crystal; system; method; remark; result; experiment
hexagonal perovskite barium nickel trioxide; -; PET-OMat-S (machine-learned potential); -; volume 14 Å³ per atom; volume 13.20 Å³/atom (diffraction)
WMoO6; 2D form; GGA-PBEsol; doubtful; ionization potential 8.8 eV; -